Formula; Symmetry; System; measured; Theory; Remark; Result
cubic strontium titanium trioxide; -; biaxially strained by -4.5% in the (001) plane; unstrained SrTiO3 (Pm-3m): density 5.13 g/cm³ (synthetic); PBE; -; "density ρ 5.286 g/cm³; avg. NN distance r_NN 2.068 Å; minimum first-shell distance around Ti 1.882 Å; maximum distance from Ti to its first-shell neighbors 2.034 Å; out-of-plane strain ε_⊥ for the (001) orientation 3.237 %"
PbFCl-type BaFBr; -; -; a = 4.508 Å, density 4.96 g/cm³ (291 K); PBEsol; -; "a-axis lattice constant 4.455 Å; unit cell dimension c 7.381 Å; density ρ 5.355 g/cm³; avg. NN distance r_NN 2.882 Å; minimum first-shell distance around F 2.641 Å; maximum distance from F to its first-shell neighbors 2.641 Å"
MoS2; -; sheet, +4% biaxial strain in its plane; -; PBEsol; -; conduction band minimum below the vacuum level 4.81 eV
orthorhombic lead bismuth tantalum oxide Pb2BiTaO6; Pmna; -; -; MACE-MPA-0 (machine-learned potential); -; bulk modulus K 106 GPa
IrMoO5; Amm2; -1.5% biaxial strain in the (001) plane; -; SevenNet-l3i5 (machine-learned potential); -; V/N 13.1 Å3/atom
cubic calcium bismuth lead nitride Ca6BiPbN2; Fm-3m; -; -; PBEsol; -; V/N 22.8 Å3/atom
tetragonal barium strontium tin oxide BaSr2Sn3O9; P4/mmm; -; -; HSE06; -; calculated bandgap 2.83 eV
NiCo2Sn2; P3m1; -; -; PBE; -; electronic DOS in a window of about ±0.2 eV centered on the Fermi energy 1.092 states/eV per atom
monoclinic Nb1 Se2 Te2 Ti1; Pm; -; -; PBE; -; electronic DOS in a window of about ±0.2 eV centered on the Fermi energy 0.566 states/eV per atom
diopside (calcium magnesium disilicate); C2/c; biaxially strained by -1% in the (001) plane; -; PET-OMat-S (machine-learned potential); -; "strain-induced change in total energy 1.460 meV atom⁻¹; mean in-plane stress σ_∥ (positive = tensile) -2.090 GPa"
tetragonal strontium zirconium tin oxide Sr2ZrSnO6; I4/m; -; -; r2SCAN; -; ΔE_f -3.05 eV/atom
Ni3ZnC; Pm-3m; -; -; LDA; -; electronic DOS in a window of about ±0.2 eV centered on the Fermi energy 0.794 states/eV per atom
tetragonal titanium molybdenum nitride TiMoN2; P4/mmm; -; -; PET-OMAD-S (machine-learned potential); -; bulk modulus K 299 GPa
tetragonal ordered CdSe0.5Te0.5; P-4m2; -; -; MACE-MPA-0 (machine-learned potential); -; V/N 33.3 Å3/atom
InAl2; P-3m1; -; -; PBE; -; V/N 20.4 Å3/atom
monoclinic Ge1 Na4 O6 Si1; Cm; pressure: 6 GPa; -; PBE; -; "a-axis lattice constant 6.080 Å; cell parameter along the b axis 10.58 Å; unit cell dimension c 4.774 Å; density ρ 3.123 g/cm³; avg. NN distance r_NN 1.863 Å; minimum first-shell distance around Na 2.223 Å"
rhombohedral Pd-In compound Pd3In2; R-3m; -; -; LAK; -; electronic DOS in a window of about ±0.2 eV centered on the Fermi energy 0.392 states/eV per atom
trigonal zirconium hafnium oxide Zr2HfO6; P-3m1; pressure: 10 GPa; -; PBE; without LO-TO splitting; ω_max(Γ) 624 cm-1
hexagonal iron monoselenide; P6_3/mmc; -; -; PBE; -; "electronic DOS in a window of about ±0.2 eV centered on the Fermi energy 1.096 states/eV per atom; spin polarization near E_F -42.29 %; shear modulus (VRH average) 36.44 GPa; isotropic Young's modulus in the Voigt–Reuss–Hill (VRH) scheme 94.67 GPa; c11 126.8 GPa; c12 58.65 GPa"
cubic barium aluminum tantalate (Ba2AlTaO6); Fm-3m; -; -; TPSS; -; calculated E_g^dir 3.686 eV
tetragonal lanthanum lutetium aluminum oxide La2LuAlO6; P4/mmm; -; -; PBEsol; -; ΔE_f -3.25 eV/atom
Li2TaAsO6; R3; -; -; PBE; -; lowest zone-centre optic mode frequency (negative when imaginary) 178.3 cm-1
monoclinic C2 N3 Ti5; C2/m; -; -; r2SCAN; -; V/N 9.8 Å3/atom
monoclinic ordered Sn0.5Si0.5O2; C2; biaxially strained by -2.4% in the (010) plane; -; PBE+D3(BJ); -; V/N 15.7 Å3/atom